r2SCAN+D3(BJ) predicts that demicheleite-(Cl) (BiSCl) (space group Pnma) has an atomic volume of 25.7 Å3/atom. Experimentally, it has a volume of 25.33 Å³/atom (diffraction).
SOGGA gives PbZnTe2 (space group P4/mmm) a computed E_g of 0.00 eV.